First-principles data

Formula  Space group  System  Method  Remark  Result  lab value
ZrCuSiP  P4/nmm, No. 129  -  GGA-PBEsol  -  density of states within about 0.2 eV of the Fermi level 0.168 states/eV per atom  -
Ta4As3P  C2, No. 5  -  PET-MAD-S 1.6 (machine-learned potential)  -  shear modulus (Hill average) 97.56 GPa; Young's modulus (Hill average) 243.8 GPa; highest zone-centre vibration of the computed cell 352.1 cm⁻¹; Poisson's ratio (Hill average) 0.249; longitudinal speed of sound in a polycrystal 4.927 km/s; transverse speed of sound in a polycrystal 2.848 km/s  -
Mg3MnTe4  P-4m2  neutral Mg interstitial, 32-atom cell  GGA-PBE  -  net spin moment of the cell 0.001 μB; largest spin moment on one atom 4.014 μB  -
Nb5MoN6  P-6m2  Bi substituting for Nb (site 3 of 3), 20% Bi  GGA-PBE  -  density of states within about 0.4 eV of the Fermi level 0.430 states/eV per atom  -
Ga7P4Sb3  R3  -  PET-OMAD-S (machine-learned potential)  -  shear modulus (Hill average) 37.19 GPa; Young's modulus (Hill average) 93.54 GPa; elastic constant C11 120.5 GPa; elastic constant C12 39.12 GPa; elastic constant C13 32.22 GPa; elastic constant C33 130.2 GPa  -
MnP-type platinum monogermanide (0 1 0) surface  -  film thickness 3.7 Å  GGA-PBEsol  -  work function 5.0 eV  -
Bi4Se5S  Pm  -  SevenNet-l3i5+D3(BJ) (machine-learned potential)  -  energy of formation -0.4 eV/atom  -
cesium triiodide (0 0 1) surface  Pnma, No. 62  film thickness 15.7 Å  HSE  -  ionization energy 6.8 eV  -
HfZr2SnO8  P-1, No. 2  -  GGA-PBEsol  -  density 6.722 g/cm³; mean distance to the nearest neighbour 2.076 Å; lattice constant a 4.825 Å; lattice constant b 5.800 Å; lattice constant c 5.804 Å; mean distance from Zr to its 6 nearest neighbours 2.094 Å  -
PrScAgZn  P4mm, No. 99  -  GGA-PBEsol  -  net moment 0.6 μB/atom  -
InGa3P4  Cm  (010) surface, 3.9 Å film  PBE+D3(BJ)  -  ionization energy 5.5 eV  -
CoNiGe2 (0 1 0) surface  Pmn2_1, No. 31  film thickness 5.3 Å  GGA-PBEsol  -  density of states within about 0.2 eV of the Fermi level 1.017 states/eV per atom  -
SnSi5C6  P3m1, No. 156  -  GGA-PBE  -  lattice constant a 3.177 Å; lattice constant c 15.68 Å  -
Mg4Zn3HgSe2Te6  Cm, No. 8  -  MACE-MPA-0 (machine-learned potential)  -  transverse speed of sound in a polycrystal 1.817 km/s; elastic Debye temperature 192.4 K  -
alpha-quartz silica (0001) surface  P3_221, No. 154  film thickness 7.3 Å  GGA-PBEsol  -  ionization energy 8.5 eV  SiO2 (amorphous): ionisation energy = 9.4 eV
SnGeSe2  P2_1/m, No. 11  -  HSE06@PBE  -  calculated band gap 1.0 eV  -
IrPtGe2 (1 0 0) surface  Pmn2_1, No. 31  film thickness 7.3 Å  SCAN  -  density of states within about 0.4 eV of the Fermi level 0.470 states/eV per atom  -
K2PtCl6-type rubidium hexachlorotitanate (1 1 1) surface  -  film thickness 11.8 Å  GGA-PBE  -  ionization energy 6.7 eV  -
Sc4GaN5  C2/m  (110) surface, 5.9 Å film  GGA-PBEsol  -  ionization energy 3.5 eV  -
montroydite (mercuric oxide)  Pnma, No. 62  substitutional N on the O site (NO), 1 in every 16 substituted  rVV10  -  net spin moment of the cell 1 μB; largest spin moment on one atom 0.586 μB  -
HfZrGe2O8  I-4, No. 82  substitutional Si on the Ge site (SiGe) (site 2 of 2), 1 in every 4 substituted  WC  doubtful: it includes the strain energy of another functional's geometry  substitution energy -3.2 eV  -
CoCuAl  F-43m, No. 216  -  SCAN  -  density of states within about 0.4 eV of the Fermi level 0.910 states/eV per atom; spin polarisation near the Fermi level -55.88 %; largest spin moment on one atom 1.622 μB  -
CdZn2S3  P3m1, No. 156  -  PBE0@PBE  -  calculated widest gap near the Fermi level 3.126 eV; calculated gap between filled and empty levels 3.126 eV  -
TiSiC2 (11-20) surface  P3m1, No. 156  film thickness 4.8 Å  GGA-PBE  -  work function 4.1 eV  -
RuNiGeSi (0 0 1) surface  P2_1, No. 4  film thickness 4.6 Å  GGA-PBEsol  -  density of states within about 0.2 eV of the Fermi level 0.700 states/eV per atom  -
CdZnS2  P3m1  -  r²SCAN  -  calculated widest gap near the Fermi level 1.841 eV; calculated gap between filled and empty levels 1.841 eV  -
Bi2Se3  Pnma  (010) surface, 6.2 Å film  DFT-LDA  -  calculated smallest direct gap 1.125 eV  bulk Bi2Se3 (trigonal layered, R-3m): band gap = 0.2 eV (optical measurement)
InGaO2  R3m, No. 160  -  PBE+D3(BJ)  -  volume 15 Å³/atom  -
Si2CGe (1 0 0) surface  Pmn2_1, No. 31  film thickness 8.4 Å  GGA-PBEsol  -  ionization energy 4.8 eV  -
Hf3CN2  I4/mmm  (110) surface, 4.6 Å film  rev-vdW-DF2  -  density of states within about 0.2 eV of the Fermi level 0.455 states/eV per atom  -
L12 Fe3Ni (1 1 1) surface  Pm-3m, No. 221  film thickness 6.0 Å  GGA-PBEsol  -  density of states within about 0.2 eV of the Fermi level 1.179 states/eV per atom  -
MoSSe  -  substitutional Cl on the Se site (ClSe) in a sheet, 14.3% Cl substitution  DFT-LDA  -  net spin moment of the cell 1 μB; largest spin moment on one atom 0.212 μB  -